Computed values

TiV2C3 in I4/mmm / r²SCAN / average volume per atom 9.3 Å³ per atom
Mg3N4W in I4/mmm, no. 139 / HSE / average volume per atom 9.8 Å³ per atom
pyrargyrite (silver orthothioantimonite) / r2SCAN+rVV10 / average volume per atom 23.2 Å³ per atom [observed: volume 21.91 Å³/atom (diffraction)]
AlBiMg2O6 in R3, no. 146 / r²SCAN / average volume per atom 10.7 Å³ per atom
Be2Co2Zr in I4/mmm, no. 139 / r²SCAN / average volume per atom 11.9 Å³ per atom
BaYCuMnO5 in P4/nmm / HSE / average volume per atom 12.6 Å³ per atom
Au3Cs4F13 in C2, no. 5 / r²SCAN / average volume per atom 20.7 Å³ per atom
zavaritskite (bismuthyl fluoride) in P4/nmm, no. 129 / r²SCAN / average volume per atom 14.5 Å³ per atom [observed: volume 14.66 Å³/atom (diffraction)]